Computed values

Calculations on the neutral C vacancy in 312 MAX phase Hf3C2Sn (36-atom supercell, elemental reference states) with PET-MAD-S 1.6 (machine-learned potential) yield an energy of formation of 2.90 eV.
With PBEsol+SOC, we obtain for the (101) Mn2FeB2 surface (P4/mbm) (5.1 Å thick layer) a surface formation energy of 3.48 J/m².
With rVV10, we obtain for a neutral Se vacancy (site 1 of 6) in SnGeSSe3 (P3m1) (36-atom cell) (remark: doubtful: it relaxed to a cell whose proportions differ from the given one's by over 8%) a calculated energy gap between occupied and unoccupied states of 0.000 eV.
With HSE06, we obtain for P substituting for O (site 1 of 4) in Rb2Se2O7 (C2/c) (1 in 28) a calculated widest gap in the density of states around EF of 2.729 eV, a calculated energy gap between occupied and unoccupied states of 2.729 eV, a net spin magnetic moment per cell of 1 Bohr magnetons and a maximum local spin moment of 0.531 Bohr magnetons.
Calculations on the (101) Nb4VGa3 surface (I4/mcm) (8.9 Å thick layer) with r2SCAN yield a work function Φ of 4.04 eV.
With PBEsol, we obtain for the (010) Mn2Ag2AlS6 surface (C2/m) (10.1 Å thick layer) a work function Φ of 5.40 eV.
With r2SCAN, we obtain for a substitutional As impurity at the Ge site (site 1 of 3) in ordered Sn0.125Ge0.875 (R3) (1/28 substitution) an a of 10.19 angstrom, a lattice parameter c of 5.993 angstrom, an average distance from the impurity site to the 4 nearest atoms of 2.559 angstrom and a change in cell volume per atom of 0.273 %.
Calculations on the (101) ordered PbSe0.5Te0.5 surface (I41/amd) (11.2 Å thick layer) with HISS yield a calculated smallest direct gap of 1.354 eV. Experimentally, bulk PbSe0.5Te0.5 (alloy, Fm-3m) has a band gap of 0.3 eV (300 K, optical gap).